Rb2AuI (P4/mmm) by HSE06 → calculated band gap 1.9 eV
Ca4Sc2Ga4O13 (I-42m) by TM (remark: doubtful: the cell isn't fully relaxed) → energy of mixing from Ca4Sc6O13 and Ca4Ga6O13 in the I-43m structure 4.488 meV/atom
TiSn₄S₄Se₆ (P3m1), +1.5% biaxial strain in the (0001) plane by LDA → energy relative to the unstrained cell 3.979 meV/atom, mean in-plane stress, positive in tension 1.802 GPa
Al₂Mg₂CaSe₆ (P1) by PBEsol → mean electronic relative permittivity 5.168, long-wavelength refractive index (mean over directions) 2.273
ThCs₂Cl₄I₂ (C2/m) by SevenNet-0+D3(BJ) (machine-learned potential) → formation energy -2.2 eV/atom
AlB (R3̄m) by LDA → density of states within about 0.2 eV of the Fermi level 0.193 states/eV per atom, mean Fermi velocity 12.93 10⁵ m/s, Drude plasma energy (mean over directions) 9.621 eV, Drude plasma energy (in the basal plane) 9.878 eV, Drude plasma energy (along c) 9.087 eV, resistivity times mean free path, ρλ (mean over directions) 7.612 10⁻¹⁶ Ω m²
AlTlZnSe₃Te (P1), -1.5% biaxial strain in the (001) plane, other dimensions held by r2SCAN → energy relative to the unstrained cell 3.574 meV/atom, mean in-plane stress, positive in tension -1.419 GPa
Ni₈Co (I4/mmm) by HSE06 → magnetic moment 0.9 μB/atom
Ga₅In₂As₇ (R3m) by MACE-MPA-0+D3(BJ) (machine-learned potential) → shear modulus (Hill average) 27.80 GPa, Young's modulus (Hill average) 72.94 GPa, elastic constant C11 109.3 GPa, elastic constant C12 44.44 GPa, elastic constant C13 37.76 GPa, elastic constant C33 123.5 GPa
SnLi₂O₃ (Cmmm) by rigid-ion Morse (force field) (remark: without LO-TO splitting) → highest zone-center phonon 743 cm-1
chalcopyrite ZnGeN₂, +1% biaxial strain in the (001) plane by N12 → energy relative to the unstrained cell 1.527 meV/atom, mean in-plane stress, positive in tension 2.275 GPa
Au₂MgCa (P4/mmm) by PBEsol (remark: without LO-TO splitting) → highest zone-center phonon 247 cm-1
La3Cu (P4/mmm) by HSE06 → density of states within about 0.2 eV of the Fermi level 1.116 states/eV per atom, mean Fermi velocity 3.408 10⁵ m/s
CoGa2Se4 (I-42m), on the lattice of MnGa2Se4 by r2SCAN → highest zone-centre vibration of the computed cell 283.0 cm⁻¹, largest spin moment on one atom 2.417 μB
InLa₃Ag₂ (P4/mmm) by SevenNet-0 (machine-learned potential) → elastic constant C44 10.40 GPa, Poisson's ratio (Hill average) 0.419, longitudinal speed of sound in a polycrystal 2.877 km/s, transverse speed of sound in a polycrystal 1.076 km/s, elastic Debye temperature 118.0 K
Sn₂MgS₂Se (I4/mmm) by HSE06 → onset of strong absorption (10 per μm) 1.621 eV, reflectance at 589 nm 37.99 %, refractive index at 589 nm 4.009, extinction coefficient at 589 nm 0.877, refractive index at 193 nm 1.617, extinction coefficient at 193 nm 1.711
ZnVBaF₆ (P312) by r2SCAN → magnetic moment 0.3 μB/atom
Pd₂ZrLa (P4/mmm) by MACE-MPA-0 (machine-learned potential) → volume 22 Å³/atom
Ni₂PtFe₃ (P3m1) by PET-OMat-S (machine-learned potential) → lowest optical phonon at the zone centre (negative if imaginary) -35.43 cm⁻¹
Ba4N2HBr (R-3m), +1.5% biaxial strain in the (0001) plane, other dimensions held by r2SCAN → energy relative to the unstrained cell 3.419 meV/atom, mean in-plane stress, positive in tension 1.334 GPa
GeS₂ (P4₂/nmc) by PET-MAD-S 1.6+D3(BJ) (machine-learned potential) → volume 22 Å³/atom [expt.: GeS2 (I-42d): volume = 22.88 Å³/atom (diffraction)]
L12 Ni₃Mn, +2% uniaxial strain along [001], other dimensions held by r2SCAN+rVV10 → magnetic moment 1.4 μB/atom [expt.: unstrained Ni3Mn (Cu3Au type (L1_2), Pm-3m): saturation moment per atom = 1.02 μB]
PbBi2O4 (R-3m) by vdW-DF3-opt2 → volume 20 Å³/atom
CaSb₂ (P2₁/m) by PBEsol → formation energy -0.7 eV/atom
Al₂ScN₃ (Imm2) by PET-OMAD-S (machine-learned potential) → lowest optical phonon at the zone centre (negative if imaginary) 204.1 cm⁻¹
Sr₄O₃F₂ (C2/m) by PET-OMAD-S (machine-learned potential) → lowest optical phonon at the zone centre (negative if imaginary) 79.90 cm⁻¹, mean lattice thermal conductivity at 300 K 3.628 W/(m K), mean lattice thermal conductivity at 300 K with a single isotope of each element 3.633 W/(m K)
Zr₅HfC₃N₃ (P3m1) by MACE-MPA-0 (machine-learned potential) → formation energy -1.2 eV/atom
ordered ZnS₀.₄Se₀.₄Te₀.₂ (R3m), +1.5% biaxial strain in the (10-10) plane by SG4 → volume 22 Å³/atom
ordered CdS₀.₂₅Te₀.₇₅ (Cm) by PET-OMat-S (machine-learned potential) (remark: without LO-TO splitting) → highest zone-center phonon 241 cm-1
ordered Hf₀.₅Ti₀.₅N (I4₁/amd), on the lattice of HfZrN2 by AM05 → density of states within about 0.2 eV of the Fermi level 0.437 states/eV per atom
FeIr3 (P4/mmm), +1.2% biaxial strain in the (110) plane by PET-OMat-S (machine-learned potential) → volume 14 Å³/atom
WH (P6₃/mmc) by LDA (remark: without LO-TO splitting) → highest zone-center phonon 1068 cm-1